Simulation summary

1. Co7 Cu4 Li1 (Pmm2): DFT-PBEsol net magnetization 0.88 μB/atom
2. Fe6Al2O (Fm-3m): DFT-PBEsol net magnetization 0.86 μB/atom
3. cubic Laves phase YCo$_{2}$: DFT (LDA) net magnetization 0.00 μB/atom [measured: YCo2 (amorphous): saturation moment per atom = 1.07 μB (per Co atom, extrapolated to 0 K)]
4. Cr1 Fr1 Te2 (R-3m): AM05+U net magnetization 0.75 μB/atom
5. Ba1 O6 Rh1 Te1 (P312): DFT (r2SCAN) net magnetization 0.11 μB/atom
6. CoPt4Ge3 (I4/mmm), on the lattice of CoPt4Cu3: DFT-PBEsol net magnetization 0.00 μB/atom
7. Co1 Cu6 Pt1 (P4/mmm), under biaxial strain of +2.4% in the (001) plane, other dimensions fixed: DFT (LDA) net magnetization 0.18 μB/atom
8. Fe4 Si4 U1 (I4/m), biaxial ε$_{∥}$ = +3.6%, (001) plane: rev-vdW-DF2 (remark: not the ground state) net magnetization 0.29 μB/atom
9. Co4 Pt7 (P-1): DFT (LDA) net magnetization 0.90 μB/atom
10. Bi2 Fe1 O6 Ti1 (R3): hybrid DFT (HSE06) net magnetization 0.40 μB/atom
11. Mn2CoAl (F-43m), -0.75% biaxial strain in the (110) plane: DFT (r2SCAN) net magnetization 2.00 μB/atom [measured: unstrained Mn2CoAl (F-43m): saturation moment per atom = 0.4825 μB (polycrystal, spontaneous magnetisation from isotherms at 2 K up to 10 T)]
12. C4H12Br4FeP (F-43m): DFT (LDA) net magnetization 0.23 μB/atom
13. I3 Np1 (P6$_{3}$/m): AM05+U net magnetization 1.00 μB/atom
14. SrCa3Ni4 (P3m1): BLYP net magnetization 0.05 μB/atom
15. CuCrTe2 (R-3m), at 4 GPa: hybrid DFT (HSE06) net magnetization 0.75 μB/atom
16. Al4 Co1 Pd3 Sr2 (P-4m2): DFT (r2SCAN) net magnetization 0.14 μB/atom
17. Co3 Mn1 Ni2 Pt2 (P-4m2), at 4 GPa: TM net magnetization 1.35 μB/atom
18. Ag2 Li2 O4 Rh1 (C2/m): hybrid DFT (HSE06) net magnetization 0.11 μB/atom
19. Ru2Ge (P63/mmc): PBEsol+SOC net magnetization 0.27 μB/atom
20. VAu4 (C2/m), -2.4% biaxial strain in the (001) plane: WC net magnetization 0.00 μB/atom [measured: unstrained VAu4 (phase not stated): saturation moment per atom = 0.166 μB (4.2 K, at 44 kOe, ordered by annealing under compression)]
21. GdNi4In (F-43m): PBEsol+U net magnetization 1.16 μB/atom [measured: saturation moment per atom = 1.15 μB (powder, 2 K, SQUID magnetometry)]
22. S1 Se5 Ti2 V1 (P3m1): sX-LDA net magnetization 0.13 μB/atom
23. Co4 Mn1 Te6 (R-3), biaxial ε$_{∥}$ = -3%, (0001) plane: DFT (LDA) (remark: not the ground state) net magnetization 0.29 μB/atom
24. Au3 V1 (Pm-3m): r2SCAN+rVV10 net magnetization 0.90 μB/atom
25. F6 K1 Li1 V1 (P312): hybrid DFT (HSE06) net magnetization 0.11 μB/atom
26. Cr3 Rh13 (Amm2), at 16 GPa: DFT (r2SCAN) net magnetization 0.29 μB/atom
27. Ca2 Li1 O6 Ru1 (I4/m), uniaxially strained by +1.6% along [110]: DFT (r2SCAN) net magnetization 0.10 μB/atom
28. Co2 Pt1 Sc1 (P4/mmm), AFM ↑↓↑↓: TM net magnetization 0.00 μB/atom
29. CoRh4Ni2Cu (P4mm): DFT-PBEsol net magnetization 0.24 μB/atom
30. Co1 Mn1 Sn1 (Cmcm): BEEF-vdW net magnetization 1.35 μB/atom [measured: Co1 Mn1 Sn1 (Ni2In type, P63/mmc): saturation moment per atom = 0.7 μB]
31. Co1 Fe6 Mn3 Ni6 (I4mm), uniaxially strained by -1.5% along [001]: DFT-PBEsol net magnetization 1.63 μB/atom
32. Os1 Pd8 (I4/mmm): PBEsol+SOC net magnetization 0.03 μB/atom